Calculated properties

- L21 Ru2MnGa: r2SCAN volume 13.3 Å³/atom
- Heusler Pd2HfAl (Fm-3m): r2SCAN volume 16.3 Å³/atom
- B1 potassium fluoride: r2SCANh volume 18.7 Å³/atom; vs observed: volume = 19.11 Å³/atom (diffraction)
- La3LuSe6 (Pnnm): B3LYP volume 28.7 Å³/atom; vs observed: volume = 26.68 Å³/atom (193 K, diffraction)
- β-gallium(II) sulfide: MS2 volume 23.2 Å³/atom; vs observed: volume = 21.57 Å³/atom (diffraction)
- tetrapotassium hexaniobate (Pna21): r2SCAN+D4 volume 15.4 Å³/atom; vs observed: volume = 15.55 Å³/atom (diffraction)
- YBCO-124 (Ba2YCu4O8): r2SCAN+U volume 13.6 Å³/atom; vs observed: volume = 13.47 Å³/atom (diffraction)
- C14 ScMn2 (P63/mmc): BLYP volume 14.4 Å³/atom
- Li2SO4·H2O (P21): PBE+D3 volume 10.2 Å³/atom; vs observed: volume = 10.33 Å³/atom (diffraction)
- antifluorite rubidium sulfide (Fm-3m): RPBE volume 43.0 Å³/atom; vs observed: volume = 37.31 Å³/atom (diffraction)
- MgNi3C (Pm-3m): vdW-DF2 volume 11.9 Å³/atom
- B2 TiRu (Pm-3m): optB88-vdW volume 14.5 Å³/atom; vs observed: volume = 14.42 Å³/atom (diffraction)
- terbium iron garnet (Tb3Fe5O12): r2SCAN0 volume 11.8 Å³/atom; vs observed: volume = 12.02 Å³/atom (diffraction)
- sodium bromate (P213): r2SCAN volume 14.8 Å³/atom; vs observed: volume = 15.09 Å³/atom (diffraction)
- LBO (lithium triborate): vdW-DF3-opt2 volume 8.9 Å³/atom; vs observed: volume = 8.91 Å³/atom (273 K, diffraction)
- Nb3Se5Cl7 (P21/m): vdW-DF2 volume 27.7 Å³/atom; vs observed: volume = 24.81 Å³/atom (diffraction)
- K3SmGa3B12S12I (P6322): B3LYP volume 22.0 Å³/atom; vs observed: volume = 21.05 Å³/atom (293 K, diffraction)
- orthorhombic CuFe2S3: vdW-DF-cx volume 17.2 Å³/atom; vs observed: volume = 18.59 Å³/atom (diffraction)
- yttrium scandium aluminum garnet (Ia-3d): B3LYP volume 11.9 Å³/atom; vs observed: volume = 11.55 Å³/atom (diffraction)
- uranium disilicide (I41/amd): revPBE+D3 volume 17.1 Å³/atom; vs observed: volume = 18.14 Å³/atom (diffraction)